| formula | space group | system | functional | remark | result | experiment |
|---|---|---|---|---|---|---|
| yttrium iron garnet (Fe5Y3O12) | - | - | r²SCANh | - | formation energy -2.65 eV per atom | formation enthalpy = -4980 kJ/mol (cubic garnet, powder, 298 K, oxide melt drop solution calorimetry) |
| CrP4 | C2/c, No. 15 | - | HSE06 | - | spin moment of Cr 1.81 μB | - |
| rhombohedral Bi2Te3 | R-3m, No. 166 | - | revPBE | it relaxed far from the starting structure; from a calculation that gave no moduli | elastic constant C11 36.5 GPa; elastic constant C12 8.3 GPa; elastic constant C13 -0.1 GPa; elastic constant C33 0.1 GPa; elastic constant C44 0.0 GPa; elastic constant C66 14.1 GPa | C11 = 68.5 GPa (280 K, ultrasound), C12 = 21.8 GPa (280 K, ultrasound), C13 = 27.04 GPa (single crystal, 300 K, sound velocity), C33 = 47.68 GPa (single crystal, 300 K, sound velocity), C44 = 27.38 GPa (single crystal, 300 K), C66 = 23.35 GPa (single crystal, 300 K, sound velocity) |
| Mg3SrSiN4 | I41/a, No. 88 | using the r²SCAN-relaxed structure | PBE0 | - | calculated band gap 4.47 eV | band gap = 3.9 eV |
| La2MgTiO6 | P21/c | on the r2SCAN structure | r²SCAN with independent particles and HSE06's gap, at long wavelengths | - | refractive index 2.11; birefringence 0.0263 | - |
| Sn2K2S5 | C2/c, No. 15 | - | r²SCAN+D4 | - | formation energy -0.92 eV per atom | - |
| CrCl2 | Pnnm | - | B3LYP | - | volume 28.2 Å³ per atom | volume = 22.88 Å³/atom (diffraction) |
| TaBiO4 | Pnna, No. 52 | using the r²SCAN-relaxed structure | G₀W₀@HSE06 | - | calculated least direct gap 5.06 eV | TaBiO4 (P-1): band gap = 2.77 eV (powder, UV-visible diffuse reflectance) |
| rhombohedral Bi2Se3 | R-3m, No. 166 | - | r2SCAN | - | calculated least direct gap 0.82 eV | band gap = 0.27 eV (tetradymite, 298 K) |
| VEuO4 | I41/amd, No. 141 | - | revPBE | - | lattice constant a 7.416 Å; lattice constant c 6.456 Å | a = 7.241, c = 6.368 Å (zircon, 300 K, powder XRD) |
| Ba2YGaTe5 | Cmc21 | - | LAK | - | formation energy -1.45 eV per atom | - |
| monoclinic WZnO4 | - | - | revTPSS | - | lattice constant a 4.702 Å; lattice constant b 5.730 Å; lattice constant c 4.930 Å; cell angle β 90.57 degrees | a = 4.68, b = 5.712, c = 4.933 Å (wolframite, powder x-ray diffraction, on the paper's own axes) |
| pyrochlore Ti2Y2O7 | - | - | LAK | - | bulk modulus 199 GPa | bulk modulus = 170.7 GPa (single crystal, resonant ultrasound spectroscopy) |
| huntite-type YAl3B4O12 | - | - | r²SCANh | - | formation energy -3.11 eV per atom | - |
| Ca5(PO4)3F | P63/m | - | BLYP | - | lattice constant a 9.616 Å; lattice constant c 6.932 Å | a = 9.37, c = 6.88 Å (apatite) |
| cubic perovskite CsCaCl3 | Pm-3m | on the r2SCAN+rVV10 structure | PBE0 | - | calculated least direct gap 7.79 eV | - |
| SnCd2O4 | Pbam, No. 55 | using the r²SCAN-relaxed structure | an optimally tuned hybrid with spin-orbit coupling | - | calculated least direct gap 2.41 eV | - |
| Ba2B10O17 | P-1, No. 2 | using the r²SCAN-relaxed structure | r²SCAN with spin-orbit coupling | - | calculated band gap 6.47 eV | - |
| face-centered cubic Pt | - | - | LDA | - | lattice constant a 3.894 Å | a = 3.92 Å (cubic) |
| Tl2Hg3Se4 | C2/c | - | PBEsol | - | volume 27.1 Å³ per atom | volume = 27.26 Å³/atom (293 K, diffraction) |
| CoRbF3 | Pm-3m, No. 221 | - | r²SCAN+D4 | without LO-TO splitting | highest zone-center phonon frequency 391 cm⁻¹ | highest zone-centre phonon = 372.6 cm⁻¹ (infrared reflectivity fit) |
| ScGdO3 | Pnma, No. 62 | - | rev-vdW-DF2 | - | formation energy -3.71 eV per atom | - |
| InRbS2 | C2/c, No. 15 | - | rev-vdW-DF2 | - | lattice constant a 11.121 Å; lattice constant b 11.121 Å; lattice constant c 15.642 Å; cell angle β 100.27 degrees | a = 11.065, b = 11.064, c = 15.58 Å (single crystal, 153 K, single-crystal X-ray diffraction, on the paper's own axes) |
| LuMnO3 | P63cm | - | PBEsol | - | formation energy -2.68 eV per atom | - |
| ferroelectric Sn2P2S6 | - | using the r²SCAN-relaxed structure | G₀W₀@r²SCAN | - | calculated least direct gap 3.35 eV | - |
| V4O7 | P-1, No. 2 | - | PBEsol | - | lattice constant a 5.483 Å; lattice constant b 6.726 Å; lattice constant c 6.977 Å; cell angle α 64.32 degrees; cell angle β 70.53 degrees; cell angle γ 75.02 degrees | a = 5.504 Å (four-circle X-ray diffraction, on the paper's own axes) |
| zero-dimensional perovskite Cs4PbBr6 | R-3c | - | r²SCAN+rVV10 | the highest of several in any direction | LO phonon at Γ 131 cm⁻¹ | - |
| tetragonal WSi2 | - | - | HSE06 | - | isotropic shear modulus 216 GPa; isotropic Young's modulus 499 GPa; isotropic Poisson's ratio 0.157; elastic constant C11 472 GPa; elastic constant C12 125 GPa; elastic constant C13 99.6 GPa | shear modulus = 204 GPa, Young's modulus = 468 GPa, Poisson's ratio = 0.15 (single crystal, ultrasonic pulse echo at room temperature), C11 = 442.8 GPa, C12 = 121.7 GPa, C13 = 81 GPa |
| ottemannite Sn2S3 | - | - | vdW-DF2 | - | lattice constant a 9.474 Å; lattice constant b 3.943 Å; lattice constant c 14.611 Å | a = 8.864, b = 3.747, c = 14.02 Å (diffraction, on the paper's own axes) |
| PtCe | Cmcm, No. 63 | - | BLYP | - | volume 25.6 Å³ per atom | volume = 23.78 Å³/atom (diffraction) |
| ferruccite (NaBF4) | Cmcm | on the r2SCAN structure | diffusion Monte Carlo | - | cohesive energy 5.01 eV per atom | - |
| rhombohedral V2O3 | - | - | r2SCAN | in its own antiferromagnetic order | net magnetic moment 0.00 μB per atom | - |